Formula & Space group & System & measured & Theory & Calculated band gap [eV] \\
\hline
MgGa2Se4 & P-42m & on the lattice of MgIn2Se4 & unstrained MgGa2Se4 (defect chalcopyrite-like, tetragonal, I-4): band gap 2.96 eV (powder, 300 K, UV-Vis-NIR diffuse reflectance) & SCAN & 1.13 \\
Hf4Ni4TlInSb2 & I-4, #82 & - & - & SCAN+rVV10 & 0.43 \\
MgSc2SnO6 & P-3m1, #164 & - & - & SCAN0 & 2.96 \\
SrLaSn4 & P2/m & - & - & HSE06 & 0.00 \\
Rb2TiBrCl5 & I4mm, #107 & +2.25% uniaxial strain along [110] & - & HSE06 & 3.12 \\
CuBSSe & Cc, #9 & +0.8% biaxial strain in the (100) plane & - & sX-LDA & 2.36 \\
V2TeSe6 & P-31m, #162 & - & - & HSE12 & 0.00 \\
yttrium oxytelluride (Y2O2Te) & I4/mmm, #139 & - & - & r2SCAN & 1.43 \\
Ba2ScBiN6 & P4/mmm, #123 & +1.6% uniaxial strain along [110] & - & r2SCAN & 0.00 \\
C10H8I2N2Pt & C2/c, #15 & at 1 GPa & - & HSE06+D3 & 2.48 \\
cadmium tin diphosphide chalcopyrite & - & +1.8% shear strain between [110] and [001] & CdSnP2 (chalcopyrite, I-42d): band gap 1.16 eV (300 K, direct, undoped) & AK13 & 1.33 \\
SnPb4Se5 & R-3m, #166 & -1.2% uniaxial strain along [1-100] & - & r2SCAN & 0.30 \\